Calculated properties

Compound	Space group	Case	experimental value	Theory	Result
Zn$_6$S$_3$SeTe$_2$	P3m1, #156	As substitutional on S (AsS) (site 1 of 3), sublattice concentration 1/9	-	DFT (PBE)	unit-cell parameter a 4.042 Å; c-axis lattice parameter 20.11 Å; average distance from the dopant site to its 4 nearest neighbors 2.414 Å; relative variation of the volume per atom 0.286 %
Sn$_3$Se$_2$S$_4$	-	Ga substitutional on Sn (GaSn) (site 1 of 2) in a sheet, sublattice concentration 1/12	-	DFT (PBE)	unit-cell parameter a 6.449 Å; lattice constant b 11.24 Å; thickness d from the bottommost to the topmost atom 3.303 Å; average distance from the dopant site to its 6 nearest neighbors 2.565 Å; per-atom area change ΔA/A$_0$ -1.151 %
ordered InP$_{0.25}$Sb$_{0.75}$	Pmm2, #25	-	-	r2SCAN meta-GGA	unit-cell parameter a 4.518 Å; lattice constant b 9.068 Å; c-axis lattice parameter 6.378 Å
In$_2$GaAs$_3$	I$\bar{4}$m2, #119	-	-	DFT (PBEsol)	unit-cell parameter a 4.204 Å; c-axis lattice parameter 17.88 Å; crystallographic density D$_x$ 5.508 g/cc; mean nearest-neighbor separation 2.555 Å; shortest interatomic distance 2.494 Å
MgAg	R$\bar{3}$m, #166	-	MgAg (Pm-3m): density = 6.042 g/cm³ (single crystal, 298 K)	DFT (PBE)	unit-cell parameter a 4.710 Å; c-axis lattice parameter 5.778 Å; crystallographic density D$_x$ 5.930 g/cc; mean nearest-neighbor separation 2.885 Å; mean Mg–neighbor distance (8 nearest neighbors) 2.886 Å
ordered Mg$_{0.25}$Zn$_{0.75}$O	R3m, #160	-	-	DFT (PBEsol)	unit-cell parameter a 3.224 Å; c-axis lattice parameter 31.45 Å; crystallographic density D$_x$ 5.005 g/cc; mean nearest-neighbor separation 1.968 Å; shortest interatomic distance 1.962 Å
Zn$_3$Si$_2$GeN$_6$	P31m, #157	-	-	DFT (PBE)	unit-cell parameter a 5.403 Å; c-axis lattice parameter 5.296 Å; crystallographic density D$_x$ 5.072 g/cc; mean nearest-neighbor separation 1.812 Å; shortest interatomic distance 1.664 Å
Li$_7$Mg	P$\bar{6}$m2, #187	Zn substitutional on Mg (ZnMg), sublattice concentration 1/6	-	DFT (PBEsol)	unit-cell parameter a 6.049 Å; c-axis lattice parameter 4.970 Å; average distance from the dopant site to its 12 nearest neighbors 2.915 Å; relative variation of the volume per atom -2.096 %
NaAgCl$_2$	P3m1, #156	-	-	r2SCAN meta-GGA	unit-cell parameter a 3.957 Å; c-axis lattice parameter 19.08 Å
Zr2N	P42/mnm	C substituting for N, 1 in 8	-	DFT (PBEsol)	unit-cell parameter a 5.380 Å; c-axis lattice parameter 3.288 Å; average distance from the dopant site to its 6 nearest neighbors 2.278 Å; relative variation of the volume per atom 0.734 %
orthorhombic platinum monogermanide	-	-	a = 5.732, b = 3.701, c = 6.088 Å (diffraction, on the paper's own axes)	DFT (PBE)	unit-cell parameter a 5.829 Å; lattice constant b 3.746 Å; c-axis lattice parameter 6.169 Å; crystallographic density D$_x$ 13.20 g/cc; mean nearest-neighbor separation 2.511 Å; shortest interatomic distance 2.511 Å
α-nickel sulphide	P6$_3$/mmc, #194	-	a = 9.616 Å (hexagonal), density = 5.5 g/cm³ (NiAs type)	DFT (PBE)	unit-cell parameter a 3.450 Å; c-axis lattice parameter 5.190 Å; crystallographic density D$_x$ 5.636 g/cc; mean nearest-neighbor separation 2.377 Å; shortest interatomic distance 2.377 Å
ordered Ga$_{0.5}$Al$_{0.5}$Sb$_{0.25}$As$_{0.75}$	R3m, #160	-	-	DFT (PBE)	unit-cell parameter a 4.142 Å; c-axis lattice parameter 40.55 Å; crystallographic density D$_x$ 4.464 g/cc; mean nearest-neighbor separation 2.505 Å; shortest interatomic distance 2.484 Å
In$_2$GaAl$_3$N$_6$	Cm, #8	O substitutional on N (ON) (next to 3 Al and 1 In), sublattice concentration 1/18	-	DFT (PBEsol)	unit-cell parameter a 12.08 Å; lattice constant b 3.246 Å; c-axis lattice parameter 7.722 Å; average distance from the dopant site to its 4 nearest neighbors 2.040 Å; relative variation of the volume per atom 0.718 %
SnGe$_2$Te$_3$	Cm, #8	-	-	r2SCAN meta-GGA	unit-cell parameter a 7.853 Å; lattice constant b 4.282 Å; c-axis lattice parameter 10.59 Å
CaF2-type PtGa$_2$	-	-	a = 5.92 Å (fluorite, 298 K)	r2SCAN meta-GGA	unit-cell parameter a 5.934 Å
NiGaS2Br2	Pmm2	-	-	rVV10	unit-cell parameter a 3.512 Å; lattice constant b 5.000 Å; c-axis lattice parameter 7.533 Å; crystallographic density D$_x$ 4.423 g/cc; mean nearest-neighbor separation 2.404 Å; average spacing between neighboring layers 7.534 Å
ordered BiSbS$_{1.5}$Se$_{1.5}$	Cm, #8	-	-	PBE+D3(BJ)	unit-cell parameter a 6.948 Å; lattice constant b 4.012 Å; c-axis lattice parameter 18.70 Å
half-Heusler MnPtSn	-	-	a = 6.263 Å (diffraction)	DFT (PBEsol)	unit-cell parameter a 6.121 Å
Ga$_2$NAs	P3m1, #156	-	-	DFT (PBEsol)	unit-cell parameter a 3.585 Å; c-axis lattice parameter 11.91 Å
B3 aluminum monophosphide	-	Se substitutional on P (SeP), sublattice concentration 1/27	-	DFT (PBE)	unit-cell parameter a 5.516 Å; average distance from the dopant site to its 4 nearest neighbors 2.541 Å; relative variation of the volume per atom 0.175 %
vacancy-ordered double perovskite dicesium tin hexaiodide	-	-	a = 11.642 Å (cubic K2PtCl6 type, 300 K, powder XRD)	DFT (PBEsol)	unit-cell parameter a 11.56 Å; crystallographic density D$_x$ 4.931 g/cc; mean nearest-neighbor separation 3.142 Å; shortest interatomic distance 2.873 Å
ScAl$_3$O$_6$	R3, #146	Ti substitutional on Sc (TiSc), sublattice concentration 1/4	-	DFT (PBEsol)	unit-cell parameter a 4.911 Å; c-axis lattice parameter 13.22 Å; average distance from the dopant site to its 6 nearest neighbors 2.058 Å; relative variation of the volume per atom -0.408 %
L10 iron platinum	-	Au substitutional on Pt (AuPt), +1.6% equibiaxial strain parallel to (001), Au doping level 25%	-	DFT (PBE)	unit-cell parameter a 2.767 Å; c-axis lattice parameter 3.765 Å; average distance from the dopant site to its 12 nearest neighbors 2.733 Å; relative variation of the volume per atom 1.526 %
Cs$_2$PdC$_2$	P$\bar{3}$m1, #164	-	a = 5.624 Å (X-ray powder diffraction)	DFT (PBE)	unit-cell parameter a 5.734 Å; c-axis lattice parameter 5.309 Å; crystallographic density D$_x$ 4.353 g/cc; mean nearest-neighbor separation 2.256 Å; shortest interatomic distance 1.273 Å
ordered Hf$_{0.5}$Ti$_{0.5}$N	P$\bar{6}$m2, #187	W substitutional on Ti (WTi), sublattice concentration 1/9	-	DFT (PBEsol)	unit-cell parameter a 3.022 Å; c-axis lattice parameter 5.261 Å; average distance from the dopant site to its 6 nearest neighbors 2.132 Å; relative variation of the volume per atom 0.098 %
TiSSe	-	free-standing 2D crystal	-	DFT (PBEsol)	unit-cell parameter a 3.361 Å; thickness d from the bottommost to the topmost atom 3.109 Å
cubic strontium zirconium trioxide	-	-	a = 4.154 Å (cubic perovskite, high-temperature phase, stable above 1360 K), density = 5.48 g/cm³ (cubic, theoretical (X-ray) density)	DFT-LDA	unit-cell parameter a 4.103 Å; crystallographic density D$_x$ 5.454 g/cc; mean nearest-neighbor separation 2.221 Å; mean Zr–neighbor distance (6 nearest neighbors) 2.051 Å
B2 ScAg	-	-	a = 3.412 Å (CsCl type, 298 K)	DFT (PBE)	unit-cell parameter a 3.440 Å; crystallographic density D$_x$ 6.232 g/cc; mean nearest-neighbor separation 2.979 Å; shortest interatomic distance 2.979 Å
InP	Cmc21	-	InP (cubic, F-43m): density = 4.81 g/cm³ (300 K)	DFT (PBE)	unit-cell parameter a 4.199 Å; lattice constant b 7.270 Å; c-axis lattice parameter 6.889 Å; crystallographic density D$_x$ 4.605 g/cc; mean nearest-neighbor separation 2.573 Å; mean P–neighbor distance (4 nearest neighbors) 2.575 Å
Mo$_2$Pt$_3$Au$_3$	P4mm, #99	Zn substitutional on Au (ZnAu) (next to 4 Au, 4 Mo and 4 Pt), with 16.7% zinc	-	DFT (PBE)	unit-cell parameter a 3.963 Å; c-axis lattice parameter 8.304 Å; average distance from the dopant site to its 12 nearest neighbors 2.852 Å; relative variation of the volume per atom -1.029 %
Cu2CdSnTe2S2	Fmm2	Ga substituting for Cd, 20% Ga	-	DFT (PBEsol)	unit-cell parameter a 8.229 Å; lattice constant b 8.310 Å; c-axis lattice parameter 11.55 Å; average distance from the dopant site to its 4 nearest neighbors 2.500 Å; relative variation of the volume per atom -0.402 %